When cubic perovskite CsGeI3 is calculated with vdW-DF, the average volume per atom is 46.2 Å^3/atom. When CsGeI3 (R3m) is measured, the volume is 42.79 Å³/atom (293 K, diffraction).

We ran optB86b-vdW on Pt2Al3 (#164) ((0001) biaxial strain, ε∥ = -2.4%, ε⊥ = 0) and found that its calculated VBM–CBM gap is 0.00 eV.

We ran PET-OMat-S (machine-learned potential) on GeAs2S2Te2 (#44) and found that its lowest optical-branch frequency at the BZ center (negative for an imaginary mode) is -191.4 1/cm.

We ran PBE+U on Gd3WC7 (#63) and found that its highest spin magnetic moment among all atomic sites is 6.990 μ_B.